DFT results

According to PET-OMat-S (machine-learned potential), Co3Pd4Ni (Pmm2) (+0.5% uniaxial strain along [010]) has an elastic strain energy of 0.228 meV/atom and a uniaxial stress (tension positive) of 1.082 GPa. According to PET-OMat-S (machine-learned potential), MgScIn6 (P4/mmm) has a modulus of rigidity (Hill average) of 13.22 GPa, a modulus of elasticity (Hill average) of 36.38 GPa, a second-order elastic constant C11 of 70.43 GPa, a second-order elastic constant C12 of 37.82 GPa, a second-order elastic constant C13 of 40.73 GPa and a second-order elastic constant C33 of 61.70 GPa. According to HSE06, Hg3Cd3SSe5 (P3m1) has an atomic volume of 28.7 Å3/atom. According to DD-r²SCANH, SO2 (Aea2) has a calculated Eg (direct) of 7.941 eV. At the r²SCAN level, LaCuGa3 (I4mm) (+2% uniaxial strain along [110]) shows a length of lattice vector a of 4.325 Å, a c of 10.30 Å, a mass density of 7.098 g/cm³, an avg. NN distance rNN of 2.585 Å, a min. Ga–1NN distance of 2.410 Å and a longest Ga–neighbour distance in the first coordination sphere of 2.674 Å. Experimentally, unstrained LaCuGa3 (I4mm) has a = 4.284, c = 10.448 Å (293 K, diffraction). At the GGA-PBEsol level, ordered In0.5Al1.5NAs (Cm) shows an atomic volume of 16.9 Å3/atom. At the HSE06 level, Hf5Os4Co (P4/mmm) (-1.5% isotropic strain within the (001) plane) shows a calculated band gap Eg of 0.00 eV. According to LDA, Zr4As3O (Cmmm) has a calculated band gap Eg of 0.00 eV. According to r²SCAN+D3(BJ), C5H3BrOS (P2_1/c) has a formation energy per atom of -0.14 eV atom⁻¹. According to HSE06, H4MnAs3NS6 (R3) (+0.75% isotropic strain within the (0001) plane) has a largest local spin magnetic moment μ_spin of 4.559 μ_B, an elastic strain energy of 0.395 meV/atom and a mean biaxial stress (tension positive) of 0.450 GPa. At the vdW-DF-cx level, a nanosheet of SnMgSSe (+2.25% in-plane biaxial strain) shows a hole eff. mass (directional harmonic avg.) of 1.287 m_e, an elastic strain energy of 10.18 meV/atom and an average in-plane stress σ2D (+ tensile, − compressive) of 1.983 N/m. At the HSE06 level, chalcopyrite AgGaS2 (I-42d) shows a calculated Eg (direct) of 2.273 eV. When it is measured, the band gap is 2.7 eV (300 K, thermal gap). At the GGA-PBEsol level, BaSeI (Immm) shows a calculated band gap Eg of 2.03 eV. At the SCAN level, LuBiO2 (R-3m) shows an average DOS within approximately ±0.2 eV of the Fermi level of 0.115 states/eV per atom. According to r²SCAN, MnZnB (Cmmm) has an average DOS within approximately ±0.2 eV of the Fermi level of 0.403 states/eV per atom, a spin polarization near EF of -18.61 % and a largest local spin magnetic moment μ_spin of 1.397 μ_B. According to GGA-PBEsol, Cr2Ir (Fd-3m) (+0.5% biaxial strain in the (001) plane) has an average DOS within approximately ±0.2 eV of the Fermi level of 0.769 states/eV per atom, an elastic strain energy of 0.965 meV/atom and a mean biaxial stress (tension positive) of 2.512 GPa.